EuIn2As2 (space group P63/mmc) / r2SCAN+rVV10 / volume 27.4 Å³ per atom [experimental value: volume 27.42 Å³/atom (90 K, diffraction)]
ammonium chloride (space group P-43m) / HSE06+D3 / volume 9.2 Å³ per atom
ferrous orthosilicate (space group Pnma) / revPBE+D3 (remark: D3 may have made this false) / volume 10.9 Å³ per atom [experimental value: volume 10.98 Å³/atom (diffraction)]
thulium orthoferrite (space group Pnma) / r²SCAN / volume 10.9 Å³ per atom [experimental value: volume 11.10 Å³/atom (diffraction)]
hexagonal yttrium orthoaluminate (space group P63/mmc) / r2SCAN+D4 / volume 11.7 Å³ per atom [experimental value: volume 12.34 Å³/atom (diffraction)]
Sr2PbO4-type cadmium orthostannate / LAK / volume 13.2 Å³ per atom [experimental value: volume 12.51 Å³/atom (diffraction)]
beta-lithium aluminide / r2SCANh / volume 15.9 Å³ per atom
VOCl (space group Pmmn) / MS2 / volume 17.6 Å³ per atom [experimental value: volume 16.44 Å³/atom (diffraction)]
beryllium bromide (space group Ibam) / optB86b-vdW / volume 26.2 Å³ per atom [experimental value: volume 26.77 Å³/atom (diffraction)]
C15 ScIr2 (space group Fd-3m) / AM05 / volume 16.3 Å³ per atom [experimental value: volume 16.53 Å³/atom (diffraction)]
Ba2V4Te3O18 (space group C2/c) / vdW-DF-cx / volume 14.8 Å³ per atom [experimental value: volume 15.09 Å³/atom (293 K, diffraction)]
rock-salt RbCl (space group Fm-3m) / r2SCAN+D3 / volume 35.3 Å³ per atom [experimental value: volume 35.60 Å³/atom (diffraction)]
intermetallic MnPd (space group Pm-3m) / BEEF-vdW / volume 15.2 Å³ per atom [experimental value: volume 15.63 Å³/atom (diffraction)]
lanthanum copper oxytelluride (space group P4/nmm) / PBE+D3 / volume 19.8 Å³ per atom
K3SmGa3B12S12I (space group P6322) / LAK / volume 21.3 Å³ per atom [experimental value: volume 21.05 Å³/atom (293 K, diffraction)]
lanthanum nickel carbide (space group Amm2) / PBE0 / volume 13.8 Å³ per atom